Computed values

Task: estimate the DFT-r2SCAN result for Mg3MnRh4 [Pmmm].
Answer: volume 14.5 Å³ per atom

Q: What does r²SCAN+rVV10 give for monoclinic Na₃Cr₂PaTe₆ [#12]?
A: The volume is 28.1 Å³ per atom.

Task: estimate the DFT-r2SCAN result for tetragonal TiCr₂Mn₃ [#123].
Answer: volume 14.2 Å³ per atom

Q: What does DFT-r2SCAN give for tetragonal Sc₂RhIn₈ [#123]?
A: The volume is 22.1 Å³ per atom.

Task: estimate the DFT-r2SCAN result for TlSb(SO4)2 [P-3].
Answer: volume 15.7 Å³ per atom

Q: What does DFT-r2SCAN give for tetragonal CaNb₂Ru₃ [#123]?
A: The volume is 17.2 Å³ per atom.

Task: estimate the DFT-r2SCAN result for hexagonal AgIrS₂ [#194].
Answer: volume 19.6 Å³ per atom

Task: estimate the DFT-r2SCAN result for orthorhombic K₃Au₅Tl [#74].
Answer: volume 26.4 Å³ per atom
When it is measured, the volume is 25.82 Å³/atom (293 K, diffraction).

Task: estimate the r²SCAN+rVV10 result for monoclinic Rb₂HgTcCl₆ [#12].
Answer: volume 36.1 Å³ per atom

Q: What does r²SCAN+rVV10 give for trigonal W₃Te₂Se₂S₂ [#156]?
A: The volume is 21.9 Å³ per atom.

Q: What does DFT-r2SCAN give for orthorhombic Sr₂CuPdO₅ [#36]?
A: The volume is 13.0 Å³ per atom.

Task: estimate the DFT-r2SCAN result for monoclinic CaPd₂F₈ [#12].
Answer: volume 14.2 Å³ per atom

Q: What does r²SCAN+U give for tetragonal Ba₃MnTa₄O₁₅ [#127]?
A: The volume is 13.4 Å³ per atom.

Task: estimate the DFT-r2SCAN result for Y4ScAg3 [Pmmm].
Answer: volume 24.9 Å³ per atom

Task: estimate the DFT-r2SCAN result for cubic Tm₃PbC [#221].
Answer: volume 22.2 Å³ per atom

Task: estimate the DFT-r2SCAN result for orthorhombic CoNi₁₄Ru [#38].
Answer: volume 10.8 Å³ per atom